Calculated properties

1. tetragonal YScInN₃ [No. 107]: PET-OMat-S (machine-learned potential) volume per atom 13.2 Å³ per atom
2. Fe3CoPdNi [Amm2], (010) surface, 5.3 Å film: DFT-LDA net magnetization 1.84 Bohr magnetons per atom
3. Sb2S3 [R-3m], sheet, 2 layers: rev-vdW-DF2 CBM depth below vacuum 5.37 eV
4. La3Al3N2O6 [Cm], neutral Al vacancy (3-fold site), 28-atom cell: GGA-PBEsol computed width of the largest electronic gap close to EF 2.317 eV, computed E_LUMO − E_HOMO 0.198 eV
5. rhombohedral Pb₃Sn₂SSe₄ [No. 160]: MACE-MPA-0 (machine-learned potential) heat of formation -0.51 eV atom⁻¹
6. GaP (gallium monophosphide): PBE+D3 (remark: doubtful: it includes the strain energy of another functional's geometry) heat of formation -0.44 eV atom⁻¹; vs measured: formation enthalpy -24.9 kcal/mol (sphalerite, 298 K, from cell with black phosphorus, emf)
7. tetragonal CoCu₂Al₃ [No. 123], neutral missing Cu atom (VCu), vs. pure elements, 24 atoms/cell: DFT-LDA (remark: doubtful: it includes the strain energy of another functional's geometry) E_f 0.46 eV
8. orthorhombic NbMo(100) surface [No. 65], 9.7 Å thick film: GGA-PBE nearest-neighbor distance averaged over all atoms 2.704 Å, z_max − z_min of the slab's atomic positions 7.987 Å, smallest interatomic separation 2.642 Å
9. antifluorite dimagnesium stannide(111) surface [No. 225], 7.8 Å thick film: GGA-PBE (remark: doubtful: it includes the strain energy of another functional's geometry) E_surf 0.44 J m-2
10. trigonal Ba₃Sn₂RuO₉ [No. 164]: GGA-PBEsol enthalpy of mixing ΔH_mix from the Pm3̄m end members BaSnO₃ and BaRuO₃ 36.57 meV atom⁻¹
11. SnCrTe3, sheet: GGA-PBE largest single-site spin moment (m_max) 2.990 μ_B
12. WMoSe4, Ta substituting for W in a sheet, 1 in 6: GGA-PBE computed width of the largest electronic gap close to EF 1.402 eV, computed E_LUMO − E_HOMO 0.000 eV
13. beta-tantalum heminitride: DFT-LDA DOS within ~0.4 eV of EF 0.358 states/eV per atom
14. C15b ZrNi₅: GGA-PBE (remark: doubtful) DOS within ~0.4 eV of EF 1.135 states/eV per atom, spin polarisation in the vicinity of the Fermi level -19.47 %
15. In2Al8P5Sb4As [Cm]: GGA-PBEsol computed band gap 0.42 eV
16. tetragonal MnFe(110) surface [No. 123], 5.1 Å thick film: MEAM (force field) E_surf 1.97 J m-2
17. HfTaS2Te2, neutral Te vacancy in a sheet, 36-atom cell: GGA-PBEsol vertical height h between the lowest and highest atoms 4.082 Å, average outward displacement of the defect's nearest neighbors 0.397 Å, largest displacement of a host atom 0.445 Å
18. cubic K₂TaNbO₆ [No. 225]: DFT-LDA (remark: doubtful: it includes the strain energy of another functional's geometry) enthalpy of mixing ΔH_mix from the Pm3̄m end members KTaO₃ and KNbO₃ -1.924 meV atom⁻¹
19. Tl3VSe3S [R3m]: TPSS (remark: doubtful: it includes the strain energy of another functional's geometry) heat of formation -0.55 eV atom⁻¹
20. cubic In (indium metal) [No. 220], (001) slab, 7.3 Å thick film: DFT-LDA (remark: doubtful: it includes the strain energy of another functional's geometry) E_surf 0.59 J m-2; vs measured: In (I4/mmm): mean surface energy 0.63 J/m² (generally measured just below the melting point)
21. 3R-moly disulfide, sheet, 2-layer slab: rVV10 (remark: doubtful) CBM depth below vacuum 4.50 eV; vs measured: MoS2 (P63/mmc): electron affinity 4 eV
22. hexagonal MgZnO₂(112̄0) surface [No. 187], 3.5 Å thick film: r²SCAN E_vac − E_VBM 4.94 eV
23. ZnO (zinc monoxide), (101̄0) slab, 11.2 Å thick film: GGA-PBEsol CBM depth below vacuum 4.95 eV; vs measured: electron affinity 4.6 eV (single crystal, (10-10) face, sputtered and annealed, extrapolated to time zero after annealing, ARUPS)
24. B2 IrAl [Pm-3m], (110) surface, 10.5 Å film: GGA-PBE DOS within ~0.2 eV of EF 0.344 states/eV per atom
25. monoclinic Hf₃S₅Se [No. 8]: r²SCAN+D3(BJ) orientationally averaged effective hole mass (harmonic average) 0.473 mₑ
26. rhombohedral WPBr [No. 160], sheet, thickness 1 layer: DFT-LDA computed band gap 0.34 eV
27. orthorhombic LiBC₅(010) surface [No. 38], 11.5 Å thick film: GGA-PBEsol CBM depth below vacuum 5.02 eV
28. BiSb₃Te₆, Ti substitutional on Sb (TiSb) (site 1 of 3) in a sheet, 1 of 6 replaced: GGA-PBEsol unit-cell edge length a 4.250 Å, b-axis length 7.355 Å, vertical height h between the lowest and highest atoms 7.427 Å, average bond length at the dopant site (6 nearest neighbors) 2.821 Å, relative change in area per atom -0.616 %
29. tetragonal YScAs₂(110) surface [No. 123], 8.4 Å thick film: GGA-PBE (remark: doubtful) DOS within ~0.2 eV of EF 0.088 states/eV per atom
30. wurtzite MgS [P63mc]: PBEsol+D3 volume per atom 22.6 Å³ per atom; vs measured: MgS (Fm-3m): volume 17.61 Å³/atom (diffraction)
31. tetragonal SrRuO₃ (monostrontium ruthenate) [No. 140]: GGA-PBEsol unit-cell edge length a 5.489 Å, c lattice constant 7.910 Å, volumetric mass density 6.597 g/cc, nearest-neighbor distance averaged over all atoms 2.086 Å, average distance between Ru and its 6 nearest neighbours 1.975 Å; vs measured: SrRuO3 (orthorhombic, Pnma): density 6.484 g/cm³
32. antiperovskite Mn₃GaC: r²SCAN largest single-site spin moment (m_max) 3.364 μ_B; vs measured: ordered moment 1.8 μB (cubic perovskite type, for Mn, 4.2 K, antiferromagnetic state, neutron diffraction)